Task: estimate the an estimate of Ce³⁺'s light (PBEsol ΔSCF and a learned potential's force constants, scaled to measurement) result for La$_{3}$Sb$_{5}$O$_{12}$ [I-43m].
Answer: estimated Ce³⁺ 5d→4f emission energy 2.67 eV